First-principles data

r²SCAN+SOC run on YPd2Ge2(100) slab (space group I4/mmm), slab thickness = 6.3 Å finished: γ_surf = 1.45 J/m^2
PBEsol run on MgCr5Te3Se5 (space group Cm) finished: net magnetic moment μ = 1.14 Bohr magnetons per atom
rev-vdW-DF2 run on Ca2PdH4 (space group I4/mmm), (100) surface, 8.8 Å film finished: calculated band gap = 0.00 eV
SevenNet-l3i5 (machine-learned potential) run on L12 NbRh3 finished: average volume per atom = 14.9 A^3/atom; vs experiment: volume 14.43 Å³/atom (diffraction)
PBEsol run on Nb2Au, (100)-oriented film, t ≈ 8 Å, outermost Nb atoms replaced with Zr finished: work function = 3.62 eV
r²SCAN run on AlB2-type ZrB2 (space group P6/mmm), Co substituting for Zr, 1 in 8 finished: DOS near E_F (about ±0.4 eV) = 0.168 states/eV per atom, spin polarisation near the Fermi level = -17.98 %, total magnetic moment per cell = 2.736 Bohr magnetons, highest spin moment of any atom = 2.141 Bohr magnetons
PBEsol run on Sc3GaN4 (space group P-43m) finished: average volume per atom = 13.5 A^3/atom
r²SCAN run on CoNiZnGe(110) slab (space group F-43m), slab thickness = 8.1 Å finished: work function = 4.76 eV